crystal; symmetry; system; theory; average volume per atom [Å³ per atom]; measured
η-AuSn4; Ccce; +1.6% uniaxial strain along [100]; PET-OMAD-S (machine-learned potential); 24.9; unstrained AuSn4 (Aea2): volume = 24.84 Å³/atom (diffraction)
tetragonal lanthanum fluoride selenide; -; -; DFT (PBEsol); 19.9; -
HfZrMoRh; No. 99; pressurized to 9 GPa; r²SCAN+SOC; 17.0; -
Mg6SeO5; P31m; -; r²SCAN-L; 13.4; -
V₃B₄; No. 71; uniaxially strained by -1% along [100]; HISS; 8.1; unstrained V3B4 (Immm): volume = 8.52 Å³/atom (diffraction)
PtNiGeSi; No. 25; pressurized to 2.5 GPa; r2SCAN meta-GGA; 13.7; -
MgYScCo2; I-4m2; -; HSE06 hybrid DFT; 18.3; -
indium(III) antimonide-I; -; (001)-plane biaxial strain: +1%; PET-OMAD-S+D3(BJ) (machine-learned potential); 33.7; unstrained InSb (F-43m): volume = 34.12 Å³/atom (diffraction)
Sr₄SnS₅; No. 139; -; r2SCAN meta-GGA; 27.1; -
HfZrSn; No. 107; -; optB88-vdW; 22.6; -
RbKS₅; No. 8; -; DFT (PBEsol); 30.1; -
RbAgC₂; No. 123; -; vdW-DF2; 28.0; -
Zr3Co2In3; P-62m; -; r2SCAN meta-GGA; 18.8; -
TeS; No. 194; -; SCAN+rVV10; 22.4; -
YAsS₂; No. 8; -; DFT (PBEsol); 26.1; -
hexagonal gallium sesquisulfide; No. 169; (0001)-plane biaxial strain: -2%; DFT (PBEsol); 20.6; unstrained Ga2S3 (Cc): volume = 21.34 Å³/atom (294 K, diffraction)
SbTe₅; No. 10; (001)-plane biaxial strain: +2%; HSE06 hybrid DFT; 33.0; -
BeZn₄SSe₄; No. 160; -; HSE06 hybrid DFT; 21.3; -
ordered Ge₀.₅SiSn₀.₅PbC₂; No. 1; uniaxially strained by +1% along [001]; DFT (PBEsol); 16.1; -
tilasite (CaMgAsO₄F); -; pressurized to 4 GPa; PET-MAD-S 1.6 (machine-learned potential); 11.7; CaMgAsO4F (C2/c) at ambient pressure: volume = 12.11 Å³/atom (diffraction)
Sc₂S₂Te; No. 71; (100)-plane biaxial strain: +4.5%; DFT (PBEsol); 25.8; -
BaPdCuGa; No. 160; (0001)-plane biaxial strain: -1.5%; DFT (PBEsol); 22.1; -
beta-mercuric sulfide; -; uniaxially strained by -1% along [001]; DFT (PBEsol); 25.6; unstrained HgS (F-43m): volume = 25.05 Å³/atom (diffraction)
L21 GdCu₂In; -; -; HSE12s; 18.9; volume = 18.32 Å³/atom (diffraction)
Ag2HgGeSe2Te2; Fmm2; +3% uniaxial strain along [100]; r2SCAN meta-GGA; 29.7; -
Ag₂GeO₃ (silver metagermanate); No. 9; -; r2SCAN meta-GGA; 14.9; -
MnZn₃Se₄; No. 215; -; r2SCAN meta-GGA; 23.6; -
La₂O₃ (lanthana); No. 60; -; HSE06 hybrid DFT; 17.1; La2O3 (Ia-3): volume = 18.62 Å³/atom (diffraction)
AuIn2; Fm-3m; +0.5% biaxial strain in the (110) plane; MACE-MPA-0 (machine-learned potential); 25.1; unstrained AuIn2 (Fm-3m): volume = 22.91 Å³/atom (diffraction)
RbMgTlF₄; No. 107; (001)-plane biaxial strain: -1.2%; DFT (PBEsol); 16.0; -
Mg₆TeS₅; No. 8; -; rVV10; 25.6; -
L21 MnCo₂Sn; -; -; DFT-LDA; 12.5; volume = 13.57 Å³/atom (diffraction)